Simulation summary

Compound; Symmetry; System; Method; Remark; Result; lab value
NaSn₂As₂; R3̄m, No. 166; +1.5% isotropic strain within the (0001) plane; r²SCAN; -; relative change in the (0001) interplanar spacing -0.921 %; -
LiNi₂P; P3̄c1, No. 165; -; GGA-PBE; -; calculated lowest unoccupied minus highest occupied band energy on the Brillouin-zone sampling grid (can exceed the band gap, 0 if smaller than 0.1 eV) 0.00 eV; -
InGaSeTe; P3m1; +5.4% shear strain between [11-20] and [1-100]; PET-OMat-S+D3(BJ) (machine-learned potential); -; "energy difference ΔE with respect to the unstrained lattice 5.963 meV per atom; shear stress 1.202 GPa"; -
HfZr₂NbN₄; R3m, No. 160; -; GGA-PBEsol; -; "lattice constant a 3.180 angstrom; c-axis length 31.09 angstrom; mass per unit volume 9.329 g/cm^3; average nearest-neighbor distance ⟨dNN⟩ 2.233 angstrom; minimum first-shell distance around Nb 2.214 angstrom; maximum first-shell bond length around niobium 2.242 angstrom"; -
SnTi₂O₆; C222, No. 21; using the GeTi₂O₆ cell parameters; GGA-PBE; without LO-TO splitting; top zone-centre optical mode 1020 cm-1; -
ferruccite (NaBF₄); -; -; MACE-MPA-0 (machine-learned potential); -; V/N 13 Å^3/atom; volume = 12.11 Å³/atom (diffraction)
SnGe2N4; Imma; +2% biaxial strain in the (001) plane; GGA-PBEsol; -; "lattice constant a 6.130 angstrom; b-axis lattice constant 6.171 angstrom; c-axis length 8.363 angstrom; mass per unit volume 6.718 g/cm^3; average nearest-neighbor distance ⟨dNN⟩ 1.971 angstrom; minimum first-shell distance around N 1.906 angstrom"; -
Ni₄TiGeO₈; F4̄3m, No. 216; -; GGA-PBEsol; not the ground state; magnetization M 0.6 μB per atom; -
Al₂NP; P4̄m2, No. 115; -; GGA-PBEsol; -; "mass per unit volume 2.783 g/cm^3; average nearest-neighbor distance ⟨dNN⟩ 2.058 angstrom; lattice constant a 3.476 angstrom; c-axis length 4.885 angstrom; average Al-site bond length (4 nearest neighbors) 2.136 angstrom"; -
Ba₂InTaO₆; P4/mmm, No. 123; -; PET-OMat-S (machine-learned potential); -; lowest zone-center optical phonon frequency (negative if imaginary) -159.9 cm-1; -
HfZrSn₂Se₈; -; 2D form, uniaxial ε = -2.4% along the shortest lattice translation; PET-OMat-S (machine-learned potential); -; "energy difference ΔE with respect to the unstrained lattice 4.385 meV per atom; uniaxial stress (tension positive) -1.427 N/m"; -
Ga2AlP3; Imm2; +6.75% shear strain between [001] and [100]; GGA-PBE; without LO-TO splitting; top zone-centre optical mode 436 cm-1; -
PtPbSeTe; P4/mmm, No. 123; -; r2SCAN+SOC; -; V/N 25 Å^3/atom; -
CrW₃N₄; R3̄m, No. 166; -; MACE-MPA-0 (machine-learned potential); "doubtful: it relaxed to a cell whose proportions differ from the given one's by over 8%; without LO-TO splitting"; top zone-centre optical mode 591 cm-1; -
In₄N₃As; Pmm2, No. 25; at a pressure of 20 GPa; DFT-LDA; -; D(E) averaged from about 0.2 eV below to about 0.2 eV above EF 0.089 states/eV per atom; -
W₂PtNi; Pmmm, No. 47; +0.5% isotropic strain within the (001) plane; EAM (force field); -; V/N 15 Å^3/atom; -